With PBE+D3(BJ), we obtain for wurtzite GaN (P63mc, hexagonal) (-1.5% equibiaxial strain in (11-20)) a computed minimum direct band gap of 1.957 eV. As measured, unstrained GaN (P63mc) has a band gap of 3.44 eV (direct). Calculations on Bi1 Ca1 Mg2 P1 (P3m1, trigonal) with PBE0@PBE yield a computed energy gap of 1.90 eV. Calculations on Cu1 Mg1 S1 Se1 (P3m1, trigonal) with r2SCAN meta-GGA yield an average volume per atom of 21.7 Å3/atom. With r2SCAN meta-GGA, we obtain for MoRu3 (P3m1) (+1% uniaxial strain along [0001]) an avg. transverse strain εT of -0.226 %. Calculations on Br3 Cs1 Zn1 (P63/mmc, hexagonal) with DFT (PBEsol) yield a CBM effective mass of 0.30 m₀. With MACE-MPA-0 (machine-learned potential), we obtain for Co3 Rh1 Si4 (R3, rhombohedral) (+2.4% equibiaxial strain in (0001)) an E(ε) − E(0) of 15.61 meV atom⁻¹ and a half-trace of the in-plane stress tensor (compression negative) of 8.755 GPa. Calculations on zincblende GaAs (F-43m, cubic) (+2% (110) biaxial strain, out-of-plane dimension fixed) with DFT (PBEsol) yield a ⟨dNN⟩ of 2.476 Å, a min. As–1NN distance of 2.476 Å and a first-shell As bond distance (max.) of 2.492 Å. Calculations on Ca3AsSb (Pm-3m) (-2.4% uniaxial strain along [110]) with DFT (PBEsol) yield an E(ε) − E(0) of 3.044 meV atom⁻¹ and a uniaxial normal stress (compression negative) of -1.248 GPa. Calculations on Al1 Sb1 (I-4m2, tetragonal) with r2SCAN+D3(BJ) yield a formation enthalpy of 0.10 eV atom⁻¹. As measured, Al1 Sb1 (cubic, F-43m) has a formation enthalpy of -50.2 kJ/mol (298 K). With GW (G0W0@PBEsol), we obtain for Al1 In3 N6 Sc2 (C2/m, monoclinic) (shear strain of +3.38% between the [100] and [010] directions) a computed energy gap of 2.64 eV. Calculations on O2 Si1 (Fddd, orthorhombic) (-0.5% equibiaxial strain in (001)) with DFT (PBEsol) yield a computed minimum direct band gap of 5.618 eV. Experiment gives unstrained O2 Si1 (P42/mnm) an optical gap of 8.75 eV (single crystal, 290 K, optical absorption threshold). Calculations on Al1 Ga1 Mn2 Sn2 (P4mm, tetragonal) (ferromagnetic (110) planes stacked antiferromagnetically) with DFT (PBE) yield a total magnetic moment per atom of 0.00 Bohr magnetons per atom. With MS2, we obtain for KLaHfFeO6 (F-43m) a total magnetic moment per atom of 0.20 Bohr magnetons per atom. With PET-MAD-S 1.6+D3(BJ) (machine-learned potential), we obtain for Ba2 F3 Hf2 N3 (P-4m2, tetragonal) (remark: without LO-TO splitting) a highest optical phonon frequency at Γ of 860 1/cm. With r2SCAN meta-GGA, we obtain for Ba1 Ca1 O6 Ti2 (P4/mmm, tetragonal) (-0.8% uniaxial strain parallel to [110]) an a-axis length of 3.919 Å, a c-axis length of 7.863 Å, a density ρ of 5.077 g/cm³, a ⟨dNN⟩ of 2.103 Å, a min. Ba–1NN distance of 2.757 Å and a first-shell Ba bond distance (max.) of 2.853 Å. With r2SCAN meta-GGA, we obtain for Ge4 Mn1 Ta1 (C2/m, monoclinic) (+2.4% uniaxial strain parallel to [010]) an electronic density of states near the Fermi level (within about 0.2 eV) of 0.376 states/eV per atom, a spin polarization around the Fermi energy of 7.20 % and a maximum spin magnetic moment on a single atom of 2.818 μB. Calculations on Pt3Pd3GeSi2 (P-62m) (+1.2% biaxial strain in the (0001) plane) with LAK yield an electronic density of states near the Fermi level (within about 0.2 eV) of 0.178 states/eV per atom. With revPBE, we obtain for Co1 Fe6 Mn1 (P4/mmm, tetragonal) (P4/mmm-ordered, unlike-pair fraction 100%) a total magnetic moment per atom of 2.10 Bohr magnetons per atom. Calculations on Co1 Fe6 Ni2 Pd1 (P4mm, tetragonal) (+1.5% uniaxial strain parallel to [100]) with DFT (PBEsol) yield a c-axis length of 16.14 Å, a density ρ of 8.938 g/cm³, a ⟨dNN⟩ of 2.459 Å, a min. Co–1NN distance of 2.400 Å, a first-shell Co bond distance (max.) of 2.680 Å and an avg. transverse strain εT of -0.519 %. With HSE06@PBE, we obtain for a 2D sheet of Bi1 Sb1 Sn1 Te4 (+3% in-plane uniaxial strain perpendicular to the shortest lattice vector) an ionization potential (IP) of 5.25 eV. With DFT (PBE), we obtain for La1 Na1 O6 Zr2 (Amm2, orthorhombic) a directionally averaged hole effective mass (harmonic mean) of 1.528 m₀. Calculations on Y2O3 (P21/m) with SevenNet-l3i5+D3(BJ) (machine-learned potential) yield a relative energy E_rel (reference: R-3c structure) of 21.09 meV atom⁻¹. With WC, we obtain for Al1 In1 O3 (Pm-3m, cubic) an electronic density of states near the Fermi level (within about 0.2 eV) of 0.281 states/eV per atom. With DFT (PBEsol), we obtain for CoCu2 (I4/mmm) an electronic density of states near the Fermi level (within about 0.2 eV) of 0.815 states/eV per atom, a mean Fermi speed of 3.581 10⁵ m/s, a spin polarization around the Fermi energy of -61.30 % and a maximum spin magnetic moment on a single atom of 1.594 μB.